Compound, Symmetry, System, Method, Remark, Mean atomic volume [Å³ per atom], observed
Hf5Al3N, P63/mcm, -, DFT (r2SCAN), -, 18, -
monoclinic La4CoN, C2/m, -, r²SCAN+rVV10, -, 28, -
W0.85Pt0.15Se2, P63/mmc, random alloy, r²SCAN+rVV10, "The cell didn't keep the structure that is given, since its atoms moved up to 1.4 Å from their sites, so its values are those of a distorted form", 21, -
V1.5Al0.5O3, C2/c, random alloy, r²SCAN+U, -, 10, -
triclinic C6H24Ba2N2NiO24, P-1, -, r²SCAN+U+rVV10, -, 9, "volume 9.90 Å³/atom (294 K, diffraction)"
15R-ZnS, R3m, -, DFT (r2SCAN), -, 20, "volume 19.85 Å³/atom (15-layer polytype, diffraction)"
MgGe0.25Si0.75As2, I-42d, random alloy, DFT (r2SCAN), -, 24, -
melilite-type Ba2ZnGe2O7, -, -, DFT (r2SCAN), -, 16, -